Calculated properties

Q: What does DFT-PBEsol give for Cu2TlSe2 (I4/mmm) ((100) biaxial strain, ε = -2.4%)?
A: The volume is 20 Å³ per atom.

Q: What does MACE-MPA-0 (machine-learned potential) give for ordered HgS0.5Se0.5 (R-3m)?
A: The volume is 23 Å³ per atom.

Task: estimate the rev-vdW-DF2 result for ordered In0.5Ga0.5S (I4/mcm) (starting from the P4/ncc structure).
Answer: volume 23 Å³ per atom

Task: estimate the r2SCAN+D3(BJ) result for ruthenium tetraoxide (C2/c).
Answer: volume 15 Å³ per atom

Task: estimate the rigid-ion Morse (force field) result for ferroelectric orthorhombic zirconium(IV) oxide (uniaxial strain ∥ [100]: +2.4%).
Answer: volume 12 Å³ per atom
Experiment gives unstrained ZrO2 (Pca21) a volume of 11.28 Å³/atom (diffraction).

Q: What does rev-vdW-DF2 give for ordered W0.25Mo0.75S0.75Te1.25 (Pm)?
A: The volume is 23 Å³ per atom.

Task: estimate the MACE-MPA-0 (machine-learned potential) result for HfSi5N8 (Pm).
Answer: volume 12 Å³ per atom

Task: estimate the MACE-MPA-0 (machine-learned potential) result for CaAl2HfO6 (R32).
Answer: volume 10 Å³ per atom